Ta2NbVSi2 in P3m1; DFT (PBE); density: 9.188 g/cm³; mean distance to the nearest neighbour: 2.528 Å; lattice constant a: 3.291 Å; lattice constant c: 21.65 Å; mean distance from the Si site to its 6 nearest neighbours: 2.541 Å
diamond cubic Si in Fd-3m; DFT (PBEsol); density: 2.323 g/cm³; mean distance to the nearest neighbour: 2.354 Å; lattice constant a: 5.436 Å; mean distance from the Si site to its 4 nearest neighbours: 2.354 Å [expt.: density = 2.33 g/cm³ (bulk), a = 5.431 Å (diamond, 298 K)]
TiWC2 in P4/mmm; DFT (PBE); density: 10.37 g/cm³; mean distance to the nearest neighbour: 2.160 Å; lattice constant a: 3.079 Å; lattice constant c: 4.321 Å; mean distance from the W site to its 6 nearest neighbours: 2.172 Å
AgGaS2 in P-4m2; r2SCAN meta-GGA; density: 4.687 g/cm³; mean distance to the nearest neighbour: 2.360 Å; lattice constant a: 3.736 Å; lattice constant c: 6.137 Å; shortest distance from Ag to another atom: 2.545 Å [expt.: AgGaS2 (chalcopyrite, I-42d): density = 4.72 g/cm³ (X-ray)]
Li3Sb in P4/mmm; DFT (PBEsol); density: 3.303 g/cm³; mean distance to the nearest neighbour: 2.931 Å; lattice constant a: 4.146 Å; lattice constant c: 4.171 Å; mean distance from the Li site to its 12 nearest neighbours: 2.937 Å [expt.: Li3Sb (phase not stated): density = 3.2 g/cm³ (290 K)]
zincblende ZnTe, +3.6% biaxial strain in the (001) plane; DFT (PBE); density: 5.265 g/cm³; mean distance to the nearest neighbour: 2.707 Å; shortest distance from Te to its first shell of neighbours: 2.707 Å; longest distance from Te to its first shell of neighbours: 2.707 Å; strain normal to the (001) plane: -3.919 % [expt.: unstrained ZnTe (F-43m): density = 5.65 g/cm³]
Hf2PtNiSi2 in P2_1/m; DFT (PBEsol); density: 12.31 g/cm³; mean distance to the nearest neighbour: 2.478 Å; lattice constant a: 6.446 Å; lattice constant b: 3.815 Å; lattice constant c: 7.318 Å; β of the conventional cell: 90.78 °
Bi3AlO6 in Cm; DFT (PBE); density: 8.275 g/cm³; mean distance to the nearest neighbour: 2.081 Å; lattice constant a: 14.08 Å; lattice constant b: 3.378 Å; β of the conventional cell: 121.9 °; mean distance from the Bi site to its first shell of neighbours: 2.395 Å
wurtzite AlN in P63mc; DFT (PBEsol); density: 3.253 g/cm³; mean distance to the nearest neighbour: 1.891 Å; lattice constant a: 3.114 Å; lattice constant c: 4.984 Å; mean distance from the N site to its 4 nearest neighbours: 1.895 Å [expt.: density = 3.2 g/cm³ (theoretical density), a = 3.112 Å (wurtzite)]
MoFeB2 in I4_1md; DFT (PBE); density: 7.680 g/cm³; mean distance to the nearest neighbour: 2.030 Å; lattice constant a: 3.045 Å; lattice constant c: 16.18 Å; mean distance from the Fe site to its 7 nearest neighbours: 2.250 Å
Y2Al3BN6 in P3m1; DFT (PBE); density: 3.980 g/cm³; mean distance to the nearest neighbour: 1.892 Å; lattice constant a: 3.263 Å; lattice constant c: 15.99 Å; mean distance from the Y site to its 4 nearest neighbours: 2.175 Å
WSnS4 in P3m1; rVV10; density: 5.613 g/cm³; mean distance to the nearest neighbour: 2.527 Å; lattice constant a: 3.527 Å; lattice constant c: 11.83 Å; mean distance from the S site to its 3 nearest neighbours: 2.527 Å
wurtzite InSb; DFT (PBEsol); density: 5.669 g/cm³; mean distance to the nearest neighbour: 2.821 Å; lattice constant a: 4.599 Å; lattice constant c: 7.566 Å; mean distance from the Sb site to its 4 nearest neighbours: 2.823 Å [expt.: InSb (F-43m): density = 5.78 g/cm³ (300 K); InSb (P63mc): a = 4.571, c = 7.522 Å (nanostructure, X-ray diffraction)]
Ge2N2O in Cmc2_1; DFT (PBE); density: 4.400 g/cm³; mean distance to the nearest neighbour: 1.806 Å; lattice constant a: 9.435 Å; lattice constant b: 5.842 Å; lattice constant c: 5.183 Å; mean distance from the Ge site to its 4 nearest neighbours: 1.833 Å [expt.: a = 9.312, b = 5.755, c = 5.105 Å (time-of-flight neutron diffraction, on the paper's own axes)]
Hf5Nb3 in Pm; DFT-LDA; density: 12.49 g/cm³; mean distance to the nearest neighbour: 2.782 Å; lattice constant a: 5.416 Å; lattice constant b: 2.924 Å; lattice constant c: 9.834 Å; β of the conventional cell: 91.67 °
Ta3SiGe4 in P-43m; DFT (PBEsol); density: 7.530 g/cm³; mean distance to the nearest neighbour: 2.445 Å; lattice constant a: 5.748 Å; mean distance from the Ta site to its 4 nearest neighbours: 2.521 Å
Hg3Sb2P4 in P-43m; r2SCAN meta-GGA; density: 6.691 g/cm³; mean distance to the nearest neighbour: 2.689 Å; lattice constant a: 6.219 Å; mean distance from the Hg site to its 4 nearest neighbours: 2.697 Å
ScGa2AlN4 in Pm; DFT (PBE); density: 4.559 g/cm³; mean distance to the nearest neighbour: 1.947 Å; lattice constant a: 5.683 Å; lattice constant b: 3.269 Å; lattice constant c: 10.48 Å; β of the conventional cell: 90.18 °
PdAu2Cu3Sn2 in Pm; DFT (PBE); density: 11.53 g/cm³; mean distance to the nearest neighbour: 2.722 Å; lattice constant a: 5.144 Å; lattice constant b: 4.473 Å; lattice constant c: 5.817 Å; β of the conventional cell: 92.68 °
In6SbBi in P-6m2; DFT (PBE); density: 6.707 g/cm³; mean distance to the nearest neighbour: 3.176 Å; lattice constant a: 5.488 Å; lattice constant c: 9.679 Å; mean distance from the In site to its first shell of neighbours: 3.479 Å
In2GaAlP4 in Pmm2; DFT (PBE); density: 3.980 g/cm³; mean distance to the nearest neighbour: 2.444 Å; lattice constant a: 4.042 Å; lattice constant b: 8.087 Å; lattice constant c: 5.746 Å; mean distance from the P site to its 4 nearest neighbours: 2.482 Å
PtCo3Ge4 in Pm; DFT (PBEsol); density: 10.09 g/cm³; mean distance to the nearest neighbour: 2.354 Å; lattice constant a: 5.343 Å; lattice constant b: 3.360 Å; lattice constant c: 6.071 Å; β of the conventional cell: 90.42 °
Pb2STe in R3m; DFT (PBEsol); density: 6.299 g/cm³; mean distance to the nearest neighbour: 2.881 Å; lattice constant a: 4.249 Å; lattice constant c: 29.03 Å; mean distance from the Pb site to its 4 nearest neighbours: 2.996 Å
NaSbO2 in P4mm; DFT (PBEsol); density: 4.928 g/cm³; mean distance to the nearest neighbour: 2.139 Å; shortest distance from Sb to its first shell of neighbours: 2.091 Å; longest distance from Sb to its first shell of neighbours: 2.091 Å
CdMnO2 in R3m; DFT (PBE) (remark: not the ground state); density: 5.473 g/cm³; mean distance to the nearest neighbour: 2.077 Å; lattice constant a: 3.497 Å; lattice constant c: 17.13 Å; mean distance from the Mn site to its 4 nearest neighbours: 2.064 Å
CoGaSn in I4mm; DFT (PBEsol); density: 8.148 g/cm³; mean distance to the nearest neighbour: 2.544 Å; lattice constant a: 2.930 Å; lattice constant c: 11.74 Å; mean distance from the Co site to its 12 nearest neighbours: 2.706 Å
Cd6MgSeTe6 in Cm; r2SCAN meta-GGA; density: 5.376 g/cm³; mean distance to the nearest neighbour: 2.775 Å; lattice constant a: 19.93 Å; lattice constant b: 4.592 Å; lattice constant c: 11.22 Å; β of the conventional cell: 111.9 °
SnGe in P63/mmc, at 6 GPa; DFT (PBE); density: 7.045 g/cm³; mean distance to the nearest neighbour: 2.839 Å; shortest distance from Sn to another atom: 2.839 Å
Ca2In2O5 in I4/mmm; DFT (PBEsol); density: 4.854 g/cm³; mean distance to the nearest neighbour: 2.202 Å; lattice constant a: 5.880 Å; lattice constant c: 7.715 Å; shortest distance from In to another atom: 1.945 Å
PbSi5C2Ge4 in Pm; DFT (PBEsol); density: 5.078 g/cm³; mean distance to the nearest neighbour: 2.163 Å; lattice constant a: 7.422 Å; lattice constant b: 3.062 Å; lattice constant c: 9.560 Å; β of the conventional cell: 94.63 °
Ga2AlAs3 in P3m1; DFT (PBEsol); density: 4.766 g/cm³; mean distance to the nearest neighbour: 2.450 Å; lattice constant a: 3.994 Å; lattice constant c: 19.73 Å; mean distance from the As site to its 4 nearest neighbours: 2.453 Å
Rb2TaNbO6 in P4/mmm; DFT-LDA; density: 7.059 g/cm³; mean distance to the nearest neighbour: 2.160 Å; lattice constant a: 3.992 Å; lattice constant c: 7.984 Å; mean distance from the Rb site to its 12 nearest neighbours: 2.823 Å